Calculated properties

C15 TaV2 by PET-OMAD-S (machine-learned potential) => polycrystalline longitudinal sound velocity 4.762 km s⁻¹, polycrystalline shear wave velocity 2.127 km s⁻¹, Θ_D (elastic) 292.4 K [expt.: Debye temperature = 295 K (polycrystal, from elastic constants, resonant ultrasound spectroscopy)]
CuSbS (space group Pmn21) by GGA-PBEsol => polycrystalline longitudinal sound velocity 4.296 km s⁻¹, polycrystalline shear wave velocity 1.926 km s⁻¹, Θ_D (elastic) 242.6 K
Cd4MgBeS2Se4 (space group Cm) by GGA-PBEsol => polycrystalline longitudinal sound velocity 4.069 km s⁻¹, polycrystalline shear wave velocity 1.935 km s⁻¹, Θ_D (elastic) 222.9 K
Rb2AuCl (rubidium gold chloride) (space group Fm-3m) by PET-OMat-S (machine-learned potential) => polycrystalline longitudinal sound velocity 2.118 km s⁻¹, polycrystalline shear wave velocity 1.131 km s⁻¹, Θ_D (elastic) 114.7 K